Simulation summary

Compound	Space group	System	lab value	Theory	Theoretical widest band gap in the vicinity of the Fermi level [eV]	Theoretical energy gap between occupied and unoccupied states [eV]
PtTe$_2$	-	two-dimensional crystal	-	PBEsol	0.733	0.733
chalcopyrite AgAlS2	I-42d	Ni substituting for Al, 1 in 10	undoped AgAlS2 (I-42d): band gap = 3.13 eV (single crystal, room-temperature gap)	PBEsol	1.153	0.146